First-principles data

When V(Br)^× (site 1 of 3) in rhombohedral PbGe2Br6 [R-3m, No. 166] (36-atom cell) is calculated with rVV10 (remark: doubtful: the moment doesn't fit the electron count, so bands are partly filled on this k-mesh), the calculated largest E_g near the Fermi energy is 1.123 eV and the calculated occupied-unoccupied gap is 0.000 eV.
When Cd(V) in monoclinic VLaO4 [P2_1/c, No. 14] (1 in 4) is calculated with HSE06, the calculated largest E_g near the Fermi energy is 2.414 eV, the calculated occupied-unoccupied gap is 2.414 eV, the cell spin magnetic moment is 3 μB and the largest atomic spin magnetic moment is 1.102 μB. Measurements on undoped VLaO4 (monoclinic monazite, P21/c) find a band gap of 3.5 eV (powder).